Simulation summary

Measurements on unstrained AlAs (zincblende, F-43m) find an electron mass of 0.35 m_e (X minimum). We ran GGA-PBEsol on zinc-blende AlAs (F-43m) (-2.4% uniaxial strain along [110]) and found that its effective mass of electrons is 0.31 m₀. In experiments on unstrained K (Im-3m), the plasma energy is 3.9 eV. When body-centered cubic K (ε_biax = -1.6% in the (110) plane) is calculated with GGA-PBE, the N(E) within ~0.2 eV of E_F is 0.654 states/eV per atom, the average Fermi velocity is 9.014 10⁵ m/s, the free-carrier plasma energy averaged over all directions is 4.642 eV, the ⟨ρλ⟩ (orientational average) is 20.21 10⁻¹⁶ Ω m², the E(ε) − E(0) is 1.076 meV atom⁻¹ and the average in-plane normal stress (+ tensile, − compressive) is -0.184 GPa. When Al3NP2 (#156) is calculated with GGA-PBEsol, the calculated density is 2.579 g/cm³, the mean nearest-neighbor separation is 2.131 Å, the cell length a is 3.604 Å, the c-axis lattice parameter is 8.978 Å and the average distance from the Al site to the atoms in its nearest-neighbour shell is 2.206 Å. We ran PBE0@PBE on SnHfO4 (#65) and found that its calculated VBM–CBM gap is 4.89 eV. We ran GGA-PBEsol on T2-MgAl2C2 (#164) and found that its calculated VBM–CBM gap is 1.65 eV. In experiments on Ru (hexagonal, P63/mmc) at ambient pressure, the Debye temperature is 600 K. We ran GGA-PBEsol on hcp Ru (P63/mmc) (at 1.5 GPa) and found that its Θ_D (elastic) is 578.9 K. Experiment gives LiCl (Fm-3m) a volume of 17.00 Å³/atom (diffraction). We ran GGA-PBEsol on rock-salt LiCl (#225) and found that its mean atomic volume is 16.2 Å^3/atom. We ran PET-OMat-S (machine-learned potential) on GaB2As2Sb (#119) and found that its bulk modulus B is 88 GPa. When Na3OCl (#221) (ε_biax = +1.5% in the (001) plane) is calculated with DFT-LDA, the calculated minimum direct band gap is 1.957 eV. We ran r²SCAN on RbO3F (#160) and found that its calculated density is 2.684 g/cm³ and its cell length a is 5.522 Å. We ran GGA-PBEsol on GaBPSb (#156) and found that its enthalpy of formation is -0.02 eV/atom. As measured, LiCoO2 (R-3m) at ambient pressure has a volume of 8.06 Å³/atom (diffraction). When layered LiCoO2 (R-3m) (at 6 GPa) is calculated with PBE+U, the mean atomic volume is 8.0 Å^3/atom.